Simulation summary

TiPtTe4 (space group P2/m)
functional: rev-vdW-DF2
electronic density of states near the Fermi level (within about 0.2 eV): 0.615 states/eV per atom

CrVS4 (space group P-6m2)
functional: DFT (LDA)
electronic density of states near the Fermi level (within about 0.2 eV): 0.487 states/eV per atom
largest local spin magnetic moment μ<sub>spin</sub>: 0.000 Bohr magnetons

Pb3Sn2TiO9 (space group Pm), +0.8% biaxial strain in the (001) plane
functional: MACE-MPA-0 (machine-learned potential)
volume per atom: 14.0 Å3/atom

PbZn5SeTe5 (space group P3m1)
functional: MACE-MPA-0 (machine-learned potential)
formation energy from the elements: -0.46 eV atom⁻¹

cubic Ni-Ag-Sn compound Ni<sub>2</sub>AgSn (space group Fm-3m), -1.5% uniaxial deformation along [111]
functional: DFT (LDA)
volume per atom: 13.7 Å3/atom

orthorhombic W<sub>3</sub>MoSe<sub>8</sub> (tungsten molybdenum selenide) (space group Imm2), (010) biaxial strain, ε = -1.5%
functional: PBE+D3(BJ)
d<sub>max</sub> from Mo to its first coordination shell: 2.524 Å
(010) out-of-plane strain: 0.613 %

monoclinic Ti<sub>3</sub>PtSi<sub>4</sub> (titanium platinum silicide) (space group Pm)
functional: DFT (PBE)
formation energy from the elements: -0.59 eV atom⁻¹

alpha-Ti
functional: DFT (PBE)
electronic density of states near the Fermi level (within about 0.2 eV): 1.047 states/eV per atom
⟨v<sub>F</sub>⟩: 2.784 10⁵ m/s
G<sub>H</sub>: 36.68 GPa
VRH-averaged elastic modulus E: 99.50 GPa
c<sub>11</sub>: 159.5 GPa
c<sub>12</sub>: 106.8 GPa
expt.: shear modulus 45.6 GPa (α), Young's modulus 103 GPa (in compression), C11 162 GPa (hcp, single crystal), C12 92 GPa (hcp alpha, single crystal, ultrasonic)

ScPb2SbO6 (space group P4/mmm), at 8 GPa
functional: r2SCANh
calculated direct band gap: 3.381 eV

monoclinic GeSiO<sub>4</sub> (space group P2<sub>1</sub>)
functional: DFT (PBEsol)
volume per atom: 15.6 Å3/atom

tetragonal Ti-Co-Al compound TiCo<sub>4</sub>Al<sub>8</sub> (space group I4/mmm)
functional: DFT (PBE)
electronic density of states near the Fermi level (within about 0.4 eV): 0.722 states/eV per atom

tetragonal Sr<sub>2</sub>MnFeO<sub>6</sub> (strontium manganese iron oxide) (space group P4/mmm)
functional: DFT (PBEsol)
formation energy from the elements: -2.22 eV atom⁻¹